We ran r²SCAN on Li$_{2}$Na$_{2}$Cs$_{4}$TeSe$_{3}$ (#42) and found that its mean atomic volume is 33 Å³ per atom.
When Ba$_{3}$P$_{2}$Se$_{8}$ (#166) is calculated with r2SCAN+D3(BJ)-ATM, the mean atomic volume is 29 Å³ per atom.
When LuIr (P63/mmc) (-1.2% uniaxial strain along [0001]) is calculated with MACE-MPA-0 (machine-learned potential) (remark: doubtful: it relaxed to a cell whose proportions differ from the given one's by over 8%), the mean atomic volume is 22 Å³ per atom. When unstrained LuIr (Pm-3m) is measured, the volume is 18.46 Å³/atom (diffraction).
When Mg4SeTe3 (I-42m) (-0.8% biaxial strain in the (001) plane) is calculated with r²SCAN, the mean atomic volume is 32 Å³ per atom.
When Pb$_{6}$Sn$_{3}$Si (#160) is calculated with HSE, the mean atomic volume is 37 Å³ per atom.
When InNiAu$_{2}$ (#119) is calculated with r2SCAN+rVV10, the mean atomic volume is 16 Å³ per atom.
We ran r²SCAN on ZnAg$_{2}$Cl$_{4}$ (#82) and found that its mean atomic volume is 26 Å³ per atom.
We ran r²SCAN on AlGa$_{2}$AsSb$_{2}$ (#119) (under uniaxial strain of -1% in the [110] direction) and found that its mean atomic volume is 22 Å³ per atom.